First-principles data

Calculations on a neutral Ge vacancy (site 5 of 6) in SnSi5Ge6 [P3m1] (48-atom cell, from the pure elements) with GGA-PBEsol (remark: doubtful) yield an energy of formation of 0.65 eV.

Calculations on Sn2AsBr [Pmn2_1] with HSE yield a computed smallest valence-to-conduction band gap at the same k-point of 1.175 eV.

With r²SCAN, we obtain for AgCuS(010) surface [Cmcm] (10.1 Å film) a CBM depth below vacuum of 4.36 eV.

With GGA-PBEsol, we obtain for a freestanding sheet of GeSe an E_vac − E_VBM of 4.59 eV.

Calculations on the (0001) surface of ilmenite-type MgGeO3 [R-3] (18.3 Å film) with r²SCAN (remark: doubtful: it includes the strain energy of another functional's geometry) yield a γ_surf of 1.15 J/m^2.

With DFT-LDA, we obtain for a sheet of Sb3GaSe4Te2 [Cm] (2 layers) (remark: doubtful) a CBM depth below vacuum of 4.72 eV.

Calculations on Cd5SSe2Te2(11-20) surface [R3m] (4.5 Å film) with GGA-PBE yield a γ_surf of 0.17 J/m^2.

Calculations on the point defect Va(S)^0 in GeS2-II (30-atom cell) with HSE06@PBE yield a computed largest energy gap near the Fermi level of 2.769 eV and a computed E_LUMO − E_HOMO of 2.769 eV. Measurements on undoped GeS2 (amorphous) find an optical gap of 3.07 eV (298 K, Tauc gap).

With rev-vdW-DF2, we obtain for Zr substituting for Ta in TaSnSe4 [P-3m1] (1 in 4) an average DOS within approximately ±0.4 eV of the Fermi level of 0.296 states/eV per atom.

With GGA-PBE, we obtain for the (11-20) surface of Ga2NP [P3m1] (5.3 Å film) a CBM depth below vacuum of 4.31 eV.

Calculations on monoclinic ZrO2(010) surface (10.5 Å film) with GGA-PBE yield a CBM depth below vacuum of 1.64 eV. In the lab, ZrO2 (phase not stated) shows an electron affinity of 2.07 eV.

Calculations on TiGeSi2N4O2 [P1] with GGA-PBE yield a computed electronic band gap of 2.70 eV.

Calculations on beta-SbO2(001) surface [C2/c] (11.8 Å film) with r2SCAN+rVV10 yield a computed electronic band gap of 0.00 eV. Experiment gives bulk SbO2 (Pna21) a band gap of 3.26 eV (powder, UV-vis absorption at room temperature).

With r²SCAN, we obtain for Ag2ZnSiO4 [Pc] a nearest-neighbor distance averaged over O atoms of 1.638 angstrom.

Calculations on Sr substituting for Ba in Ba2LaCu3O6 [P4/mmm] (1 in 4) with PET-OMat-S (machine-learned potential) yield a substitutional energy of 0.01 eV.

Calculations on Sn3Si5 [P-43m] with r2SCAN+rVV10 yield a computed largest energy gap near the Fermi level of 0.690 eV and a computed E_LUMO − E_HOMO of 0.690 eV.